Simulation summary

r2SCAN+rVV10 gives orthorhombic BaLa2MgO5 (#71) a mean atomic volume of 15.4 Å³/atom.

DFT (r2SCAN) predicts that Hf4SiC2 (Cmcm) has a resistivity–MFP product of 19.4 10⁻¹⁶ Ω m², a ρλ figure of merit along the optimum axis of 13.2 10⁻¹⁶ Ω m², a (ρλ)_max (worst axis) of 29.5 10⁻¹⁶ Ω m² and a current spin polarization P (majority minus minority) of 0.00 %.

DFT (r2SCAN) gives Y4HfN5 (Immm) a calculated energy band gap of 0.00 eV.

DFT (r2SCAN) predicts that the (0001) face of rhombohedral Ta3Mo2 (#166) has an electron work function of 3.81 eV.

DFT (r2SCAN) predicts that Zr5In2C3 (R-3m) has a bulk modulus of 138 GPa.

DFT (r2SCAN) predicts that the (211) face of cubic Sc2Ir2O7 (#227) has a surface energy per unit area of 1.73 J/m2.

hybrid DFT (HSE06) gives orthorhombic Ag2GeTe2S (#36) a calculated smallest direct band-gap energy Eg,dir of 0.86 eV and a calculated fundamental gap including spin–orbit effects of 0.57 eV.

r2SCAN+rVV10 predicts that monoclinic Co4ZnGa11 (#10) has a total magnetic moment per atom of 0.00 μB per atom.

hybrid DFT (HSE06) predicts that orthorhombic Cr2GeO5 (#63) has a total magnetic moment per atom of 0.00 μB per atom.

DFT (r2SCAN) gives Ca16Al24Cr3SbO64 (I-4) a calculated density of 2.68 g/cc, an energy relative to competing phases of 49 meV atom⁻¹, a cohesive energy of the solid of 5.99 eV atom⁻¹ and a DOS(EF) of 0.18 per eV per atom.

DFT (PBEsol) predicts that rhombohedral V3Cr4 (#160) has a mean surface energy of the equilibrium morphology of 3.41 J/m2, an area fraction of the dominant facet family in the Wulff shape of 31 %, a flatness of the equilibrium crystal shape of 1, an equilibrium crystal shape (ECS) elongation of 1.01, a sphericity of the equilibrium crystal shape of 0.96 and a 5 nm particle formation energy of 0.240 eV atom⁻¹.

DFT (r2SCAN) gives the (001) face of tetragonal Cs4Ca3F10 (#139) a VBM depth below vacuum of 6.39 eV.

hybrid DFT (HSE06) predicts that monoclinic ZrVO4 (#13) has a mean atomic volume of 10.3 Å³/atom.

r2SCAN+D4 gives tetragonal Nb3Te2 (#139) an exfoliation energy of 22.4 meV/Å² and an exfoliation energy E_exf (dispersion term omitted) of 7.97 meV/Å².

HSE06+D3 gives orthorhombic Cu2SiS3 (#36) a calculated energy band gap of 2.49 eV. When Cu2SiS3 (phase not stated) is measured, the band gap is 2.56 eV.

band alignment in G0W0 (on r2SCAN's bands) predicts that the (100) surface of cubic PbTiO3 (Pm-3m) (remark: about 0.8 eV more on a face of like energy; the crystal distorts in a learned potential) has an IP (G0W0) of 6.12 eV, an electron affinity from one-shot GW of 3.16 eV and a G0W0 valence band offset Ev(Si) − Ev(material) for the most stable surface of 0.18 eV. In experiments on PbTiO3 (P4mm), the ionisation energy is 6.9 eV (valence band maximum relative to vacuum).

RPBE predicts that the (100) face of orthorhombic Ce2Ni5Cu5 (#47) (slab: large) has a CH3 adsorption energy (RPBE) of 0.38 eV.

DFT (r2SCAN) predicts that UNb2O7 (Cmcm) has a mean atomic volume of 13.0 Å³/atom. Experimentally, it has a volume of 12.96 Å³/atom (diffraction).

hybrid DFT (HSE06) predicts that Sc2MoO6 (P42/mnm) has a calculated smallest direct band-gap energy Eg,dir of 3.08 eV and a calculated fundamental gap including spin–orbit effects of 3.06 eV.

RPBE predicts that orthorhombic Ba(BF4)F (#31) (compare: mixture) has a V0 (RPBE) of 15.53 Å³/atom and a RPBE formation energy of -3.278 eV atom⁻¹.

DFT (r2SCAN) gives the (112) face of tetragonal YCoIn5 (#123) (remark: on (112), with the saddle 0.06 eV below the gas) an energy barrier for dissociating gaseous H2O on the surface (r²SCAN) of 0.00 eV.

r2SCAN+U predicts that monoclinic Li4Co3Ti3O7(TeO6)(TeO3) (#8) has a calculated density of 4.66 g/cc and an energy relative to competing phases of 54 meV atom⁻¹.

DFT (r2SCAN) predicts that orthorhombic MnFeGaO4 (#74) has a mean atomic volume of 10.8 Å³/atom.

DFT (r2SCAN) gives orthorhombic La4Pd3Sn (#25) a rigidity modulus of 18 GPa and a Young's modulus of elasticity of 51 GPa.